First-principles data

According to DFT-r2SCAN, fct CoPt (+1.2% [110] uniaxial strain) has a volume of 13 Å³/atom. When unstrained CoPt (P4/mmm) is measured, the volume is 13.34 Å³/atom (diffraction). At the OFR2 level, tetragonal AlN [P4$_2$/mnm, #136] (under 3 GPa pressure) shows a volume of 11 Å³/atom. As measured, AlN (P63mc) at ambient pressure has a volume of 10.43 Å³/atom (diffraction). According to DFT-PBEsol, NaAgHgSiTe4 [I-4] has a volume of 32 Å³/atom. At the PET-OMat-S (machine-learned potential) level, Pd2Tl3 [P-3m1] (-1.6% biaxial strain in the (10-10) plane) shows a volume of 23 Å³/atom. According to WC, orthorhombic SrYPtGa [Amm2, #38] has a volume of 25 Å³/atom. According to DFT-HSE06, hexagonal LiAuSi$_2$ [P$\bar{6}$m2, #187] has a volume of 32 Å³/atom. According to DFT-r2SCAN, orthorhombic TiAu$_5$ [Cmmm, #65] (under 20 GPa pressure) has a volume of 16 Å³/atom. According to DFT-PBEsol, trigonal CaMg$_2$Sb$_2$ [P$\bar{3}$m1, #164] (under 6 GPa pressure) has a volume of 25 Å³/atom. In experiments on CaMg2Sb2 (P-3m1) at ambient pressure, the volume is 28.51 Å³/atom (diffraction). According to DFT-HSE06, tetragonal Cu$_2$Ag [P4/nmm, #129] has a volume of 15 Å³/atom. According to HSE12s, orthorhombic NbMoSi$_4$C$_6$ [Pmm2, #25] has a volume of 11 Å³/atom. According to DFT-r2SCAN, monoclinic InGaAl4N4P2 [#8] has a volume of 14 Å³/atom. At the DFT-r2SCAN level, rhombohedral SnGe$_4$Se$_4$Te [R3m, #160] shows a volume of 25 Å³/atom.